Al₄PAs₂Sb, film, in (11-20) orientation,, about 8 Å thick (on the ordered crystal's own axes), with N for the outermost Sb by PBE0@PBE → calculated smallest direct gap 2.616 eV
CsBiF₆ (cesium hexafluorobismuthate), film, in (11-20) orientation,, about 8 Å thick, with Br for the outermost F by DFT (PBEsol) → calculated smallest direct gap 1.949 eV
AuInSe₂ (11-20) surface (R3m), 8.6 Å film by DFT (PBE) → calculated smallest direct gap 1.230 eV
GaScO3 (C2/m), (001) surface, 11.7 Å film by DFT-LDA → calculated smallest direct gap 2.364 eV
γ-CuBr (F-43m), (110) surface, 8.1 Å film by HSE06 hybrid DFT → calculated smallest direct gap 2.892 eV; vs observed: bulk CuBr (F-43m): band gap = 2.94 eV (298 K)
InGa2As2Sb (P3m1), (11-20) surface, 8.5 Å film by r2SCAN meta-GGA → calculated smallest direct gap 1.179 eV
WMoSe₄ (Pmmn), 2D sheet, 1 layer by HSE06+D3(BJ)-ATM → calculated smallest direct gap 2.052 eV; vs observed: bulk WMoSe4 (alloy, P63/mmc): smallest direct gap = 1.56 eV (optical absorption at room temperature)
Cs2S3 (Cmc21), (100) surface, 15.1 Å film by DFT (PBEsol) → calculated smallest direct gap 1.415 eV
corundum-type In2O3 (R-3c), (0001) surface, 4.8 Å film by HSE06@PBE → calculated smallest direct gap 2.613 eV; vs observed: bulk In2O3 (bixbyite, Ia-3): band gap = 2.9 eV (direct)
In₂AlP₃ (010) surface (Imm2), 12.2 Å film by RPBE → calculated smallest direct gap 1.704 eV
Cs2SnI6 (Fm-3m), (111) surface, 20.9 Å film by HSE06@PBE → calculated smallest direct gap 1.116 eV
wurtzite aluminum phosphide (10-10) surface (P6₃mc), 6.7 Å film by HSE06@PBE → calculated smallest direct gap 2.937 eV; vs observed: bulk AlP (F-43m): smallest direct gap = 3.62 eV (experimental value from Madelung's handbook)